First-principles data

Formula  Space group  Case  experiment  Method  Remark  Result
tetragonal BaMgIn3  I4mm  -  -  r2SCAN  -  density of states within about 0.4 eV of the Fermi level 0.329 states/eV per atom
(1 0 0) tetragonal Mg8Bi surface  I4/mmm  19.4 Å film  -  PBEsol  -  work function 3.47 eV
(1 1 0) tetragonal Co3Pt4Cu surface  P4/mmm  3.8 Å film  -  optB88-vdW  -  density of states within about 0.2 eV of the Fermi level 1.438 states/eV per atom; spin polarisation near the Fermi level -69.81 %; largest spin moment on one atom 2.073 μB
(0 0 1) tetragonal RhAg8 surface  I4/mmm  4.1 Å film  -  HSE06  doubtful: it includes the strain energy of another functional's geometry  surface energy 0.98 J/m²
orthorhombic Cu2SiS3  Cmc21  Co at the Si position (Co_{Si}), 25% Co  undoped Cu2SiS3 (Cc): band gap 2.56 eV (powder)  PBEsol  doubtful: the moment doesn't fit the electron count, so bands are partly filled on this k-mesh  computed widest gap near the Fermi level 0.676 eV; computed gap between filled and empty levels 0.000 eV
orthorhombic Rh3Cu4Ni  Cmmm  -  -  PBEsol  -  volume 12.2 Å³ per atom
orthorhombic RePt3Fe4  Fmm2  -  -  PET-OMat-S (machine-learned potential)  not the ground state  formation energy -0.05 eV per atom
rhombohedral Ba2LaRuO6  R-3  Ge at the Ru position (Ge_{Ru}), 1 in 4  -  r2SCAN  not the ground state  net spin moment of the cell 8 μB; largest spin moment on one atom 1.619 μB